Simulation summary

## Ga8Pt2Ir [No. 12]
DFT-r2SCAN results
electrons per atom (filled shells, Ga 4p): 2.0
band centre from the Fermi level (filled shells, Ga 4p): -4.32 eV

## ZnAgMg3 [No. 63]
DFT-r2SCAN results
bulk modulus: 55 GPa

## SnTi4GeN2 [No. 187]
DFT-r2SCAN results
interband ε2 (3 eV): 12
interband ε2 (5 eV): 9.3

## La6Sb2As3Te [C2/m]
r²SCAN+rVV10 results
electrons per atom (filled shells, La 5d): 2.0
electrons per atom (filled shells, La 4f): 0.2
band centre from the Fermi level (filled shells, La 4f): -1.89 eV
electrons per atom (filled shells, Sb 5s): 1.5
band centre from the Fermi level (filled shells, Sb 5s): -8.84 eV
electrons per atom (filled shells, Sb 5p): 3.7

## NiTlCsBr6 [No. 149]
r²SCAN+U+rVV10 results
band centre from the valence band top (filled shells, Ni 3d): -3.22 eV
electrons per atom (filled shells, Br 4p): 5.4
band centre from the valence band top (filled shells, Br 4p): -1.35 eV

## SnRuY2C [No. 123]
DFT-r2SCAN results
colour CIELAB (L*): 77
colour CIELAB (a*): 0.00
colour CIELAB (b*): -3
colour CIELAB (C*): 3

## C8H11FN6O7 [Cc]
r²SCAN with spin–orbit coupling results
valence spin splitting: 0.00 meV
conduction spin splitting: 0.00 meV

## Ru4Hf3Mg [No. 123]
DFT-r2SCAN results
states at Fermi level with spin-orbit coupling: 0.41 per eV per atom
cohesive energy with spin-orbit coupling: 6.18 eV/atom

## In2CaS4 [No. 74]
DFT-r2SCAN results
electron density of states mass: 0.16 m_e
effective density of conduction states at 300 K: 1.6e+18 per cm³
distance to the next conduction band: 0.80 eV
hole mass: 0.88 m_e
hole density of states mass: 1.7 m_e
effective density of valence states at 300 K: 5.5e+19 per cm³

## OsInO4 [No. 14]
DFT-r2SCAN results
magnetic moment: 0.00 μB per atom

## C12H16Cl2O3S [No. 2]
r²SCAN+rVV10 results
electrons per atom (filled shells, S 3p): 1.4
band centre from the valence band top (filled shells, S 3p): -6.65 eV
electrons per atom (filled shells, Cl 3p): 5.1
band centre from the valence band top (filled shells, Cl 3p): -2.02 eV

## Y3Te4 [No. 139]
r²SCAN+rVV10 results
width of hyperbolic range: 0.13 eV
mean interband ε2 from 800 to 2500 nm: 0.41

## K2YbMgBi2 [P-4m2]
r²SCAN+rVV10 results
nearest neighbours (Mg–Bi): 3.09 Å
nearest neighbours (Yb–Bi): 3.09 Å
nearest neighbours (K–Bi): 3.64 Å

## AuK2H3 [No. 15]
DFT-r2SCAN results
nearest neighbours (Au–H): 1.67 Å
nearest neighbours (K–H): 2.67 Å

## brannerite-type MnV2O6 [C2/m]
GW (G₀W₀@r²SCAN) results
computed band gap: 1.91 eV
experimental value: band gap 1.31 eV (powder, diffuse reflectance)

## AcPtBr [P-3m1]
r²SCAN+rVV10 results
mean Bader charge (Pt): -1.17 e
mean Bader charge (Ac): 1.94 e
mean Bader charge (Br): -0.76 e